Computed values

Formula  Space group  Method  Remark  Result  measured
Cs<sub>2</sub>NaFeF<sub>6</sub>  P-3m1  r2SCAN+U  the magnetic order is undecided  largest atomic moment 4.07 μB; magnetisation 0.30 T; lead of parallel spins over the best other order 0.0 meV per magnetic atom  -
Rb<sub>2</sub>PdSe<sub>6</sub>  P4<sub>2</sub>/m  r2SCAN+rVV10  -  net moment 0.0 μB per atom  -
La<sub>2</sub>Te<sub>3</sub> (lanthanum(III) telluride)  R-3m  GGA-PBE  -  net moment 0.0 μB per atom  -
Tl<sub>2</sub>PbHgF<sub>6</sub>  R3  r2SCAN+rVV10  -  density 8.55 g/cm³; cohesive energy 3.38 eV/atom  -
ScPt<sub>2</sub>Al  Pmma  r²SCAN  -  theoretical band gap 0.0 eV  -
BiHgO<sub>2</sub>I  Pbcn  r2SCAN+D4  -  density 8.48 g/cm³; energy above competing phases 45 meV/atom  -
Cs2ThBr6  P-3m1  HSE  -  theoretical band gap 5.3 eV  -
Co<sub>3</sub>GeSi<sub>2</sub>  P2<sub>1</sub>2<sub>1</sub>2<sub>1</sub>  r²SCAN  -  net moment 0.0 μB per atom  -
RbKO  P4/nmm  r²SCAN  -  volume 23 Å³ per atom  -
Y4AsP2  C2/c  GGA-PBE  -  volume 26 Å³ per atom  -
InI2Br  C2/m  r2SCAN+rVV10  -  net moment 0.0 μB per atom  -
gamma′-trinickel aluminide  -  GGA-PBE  -  largest atomic moment 0.28 μB; magnetisation 0.19 T; size of the spin polarisation at Fermi level 63 %; lead of parallel spins over the best other order 7 meV per magnetic atom  ordered moment = 0.075 μB (cubic Cu3Au type (L1_2), for Ni, magnetisation), saturation moment per atom = 0.0563 μB (magnetization measurement)
TbCrO<sub>4</sub> (terbium chromate(V))  Cmc2<sub>1</sub>  r2SCAN+U  4f moments left out  net moment 0.2 μB per atom  -
RbNbB<sub>2</sub>O<sub>6</sub>  Pmn2<sub>1</sub>  r2SCAN+rVV10  -  shear modulus 29 GPa; Young's modulus 73 GPa  -
RaBaBr<sub>4</sub>  P4/mmm  HSE  -  theoretical least direct gap 5.62 eV  -
SmOCl  R-3m  r2SCAN+rVV10  -  density 5.47 g/cm³; energy above competing phases 64 meV/atom  -
Na6PdI8  Fm-3m  r²SCAN  -  net moment 0.0 μB per atom  -
SrBi3  Pm-3m  r²SCAN  -  volume 32 Å³ per atom  -
β′-AgZn  Pm-3m  r²SCAN  -  shear modulus 26 GPa; Young's modulus 73 GPa  -
TlAgCdSe<sub>2</sub>  P3m1  r2SCAN+rVV10  -  shear modulus 9.9 GPa; Young's modulus 27.3 GPa  -
RbTlRe2O8  I-4  r2SCANh  -  theoretical band gap 4.6 eV  -
beta-AgVO3  Cm  r²SCAN  -  volume 12 Å³ per atom  AgVO3 (C2/c): volume = 14.08 Å³/atom (diffraction)
CoF<sub>4</sub> (cobalt tetrafluoride)  C2/c  r2SCAN+U  -  theoretical band gap 1.4 eV  -
LaRh<sub>2</sub>Sn  Cmcm  GGA-PBE  -  bulk modulus 110 GPa  -